We ran DFT-PBEsol on Ni2Si3 [P-4c2, #116] and found that its DOS within ~0.4 eV of EF is 0.388 states/eV per atom. When a neutral Mo vacancy in Nb3Mo [P4/mmm] (32-atom cell) is calculated with DFT (r2SCAN), the DOS within ~0.4 eV of EF is 1.108 states/eV per atom. We ran rVV10 on NbW3S8 [Pm] and found that its DOS within ~0.4 eV of EF is 0.302 states/eV per atom, its G_VRH is 36.80 GPa, its E_Hill is 91.36 GPa and its Poisson's ratio νH in the Hill approximation is 0.241. When hafnium substituting for yttrium (HfY) in Fe3RuY2 [P63/mmc, #194] (on 1 of 12 sublattice sites) is calculated with DFT-PBEsol, the DOS within ~0.4 eV of EF is 1.062 states/eV per atom, the spin polarization near the Fermi level is -16.91 %, the total magnetic moment per cell is 27.92 μ_B and the largest single-site spin moment (m_max) is 1.875 μ_B. When a neutral Co vacancy (site 2 of 2) in Co4PtNi3 [Pmma] (32-atom cell) is calculated with r2SCAN+rVV10, the DOS within ~0.4 eV of EF is 0.817 states/eV per atom, the spin polarization near the Fermi level is -66.63 %, the total magnetic moment per cell is 39.37 μ_B and the largest single-site spin moment (m_max) is 2.114 μ_B. We ran r2SCAN+rVV10 on Mo substituting for V (8-fold site) in V5CAs3 [P63/mcm] (1 in 20) and found that its DOS within ~0.4 eV of EF is 0.808 states/eV per atom. When CaPdGa2Si [C2] is calculated with HISS, the DOS within ~0.4 eV of EF is 0.228 states/eV per atom. When Mo12Sr2PS15 [R3, #146] is calculated with DFT (LDA), the DOS within ~0.4 eV of EF is 0.511 states/eV per atom. When Sc2Y [P-3m1, #164] is calculated with DFT (r2SCAN), the DOS within ~0.4 eV of EF is 1.670 states/eV per atom. When Zn8RuMg3 [P3m1, #156] is calculated with DFT (r2SCAN), the DOS within ~0.4 eV of EF is 0.235 states/eV per atom. We ran hybrid DFT (HSE06) on Ta3Mo5 [Im-3m] and found that its DOS within ~0.4 eV of EF is 0.475 states/eV per atom. When Bi substituting for Sn in Au4Sn3 [I-43d] (1 in 12) is calculated with TM, the DOS within ~0.4 eV of EF is 0.371 states/eV per atom. We ran DFT (LDA) on Bi substituting for Ge in Ni9Ge2As [P4/mmm] (1 in 8) (remark: doubtful: the average over energy may be far from the value at the Fermi level itself, and can even change the other way) and found that its DOS within ~0.4 eV of EF is 0.690 states/eV per atom. We ran hybrid DFT (HSE06) on lutetium substituting for yttrium (LuY) in CuPt2Y [I4/mmm, #139] (on 1 of 8 sublattice sites) and found that its DOS within ~0.4 eV of EF is 0.267 states/eV per atom. When a neutral rhodium-on-cobalt antisite (RhCo) (next to 6 Co, 4 Pt and 2 Rh) in Pt2Co5Rh [I4/mmm, #139] (32-atom supercell) is calculated with DFT-PBEsol, the DOS within ~0.4 eV of EF is 1.253 states/eV per atom, the spin polarization near the Fermi level is -37.41 %, the total magnetic moment per cell is 37.66 μ_B and the largest single-site spin moment (m_max) is 1.889 μ_B. We ran DFT-PBEsol on a neutral zirconium-site vacancy (VZr) in Zr3HfN [Pm-3m, #221] (40-atom supercell) and found that its DOS within ~0.4 eV of EF is 0.887 states/eV per atom. We ran DFT-PBEsol on a neutral Pd vacancy in Ba2YPdO6 [Fm-3m] (40-atom cell) and found that its DOS within ~0.4 eV of EF is 0.911 states/eV per atom. When CoRuTaTi [Pmmm, #47] is calculated with r2SCAN+rVV10, the DOS within ~0.4 eV of EF is 0.485 states/eV per atom, the spin polarization near the Fermi level is 46.70 % and the largest single-site spin moment (m_max) is 1.618 μ_B. When TaSi4C5 [P3m1, #156] is calculated with HSE03, the DOS within ~0.4 eV of EF is 0.164 states/eV per atom. We ran mBEEF on Ti3HfN4 [Pmmm, #47] and found that its DOS within ~0.4 eV of EF is 0.390 states/eV per atom. We ran DFT (r2SCAN) on Sc substituting for Ti in ZrTiPd2Cu2Al2 [P-4m2] (1 in 4) and found that its DOS within ~0.4 eV of EF is 0.445 states/eV per atom. We ran rev-vdW-DF2 on Al substituting for Sn (next to 4 Ge) in SnGe [R-3m] (1 in 16) and found that its DOS within ~0.4 eV of EF is 0.146 states/eV per atom. We ran DFT-PBEsol on mercury substituting for gallium (HgGa) in GaNiCoHf [F-43m, #216] (on 1 of 8 sublattice sites) and found that its DOS within ~0.4 eV of EF is 0.787 states/eV per atom, its spin polarization near the Fermi level is -2.98 %, its total magnetic moment per cell is 1.822 μ_B and its largest single-site spin moment (m_max) is 0.191 μ_B. We ran DFT (r2SCAN) on MoTa7Si4 [Imma, #74] (distant pair) and found that its DOS within ~0.4 eV of EF is 0.581 states/eV per atom and its energy change ΔE on forming the pair from isolated defects is 0.001 eV. Experimentally, FeB (Pnma) has an ordered moment of 1.1 μB (for Fe, 4 K, magnetisation). We ran SCAN+rVV10 on FeB [I41/amd] and found that its DOS within ~0.4 eV of EF is 0.518 states/eV per atom, its spin polarization near the Fermi level is -42.30 % and its largest single-site spin moment (m_max) is 1.658 μ_B. We ran DFT (r2SCAN) on neutral nitrogen in an interstitial position (N_i) in Zn4WHf [F-43m, #216] (24-atom supercell) and found that its DOS within ~0.4 eV of EF is 0.376 states/eV per atom. We ran hybrid DFT (HSE06) on gold substituting for platinum (AuPt) in PtBaSi3 [I4mm, #107] (on 1 of 5 sublattice sites) and found that its DOS within ~0.4 eV of EF is 0.279 states/eV per atom. When a neutral titanium-on-niobium antisite (TiNb) in Ti3Nb2HfC6 [C2/m, #12] (36-atom supercell) is calculated with HSE12s, the DOS within ~0.4 eV of EF is 0.192 states/eV per atom. When Mo substituting for Cr in Ba2ZrCrO6 [Fm-3m] (1 in 4) is calculated with HLE17, the DOS within ~0.4 eV of EF is 0.229 states/eV per atom, the spin polarization near the Fermi level is 89.15 %, the total magnetic moment per cell is 8 μ_B and the largest single-site spin moment (m_max) is 2.783 μ_B. When gold substituting for rhodium (AuRh) (next to 5 Rh and 7 Ru) in Rh7Ru5 [P2/m, #10] (on 1 of 14 sublattice sites) is calculated with HISS, the DOS within ~0.4 eV of EF is 0.693 states/eV per atom. We ran DFT-PBEsol on silver substituting for nickel (AgNi) in NiTa [P63/mmc, #194] (on 1 of 18 sublattice sites) and found that its DOS within ~0.4 eV of EF is 1.067 states/eV per atom. When a neutral zinc-on-bismuth antisite (ZnBi) in Bi2ZnPd9 [P4/mmm, #123] (24-atom supercell) is calculated with DFT (r2SCAN), the DOS within ~0.4 eV of EF is 0.650 states/eV per atom.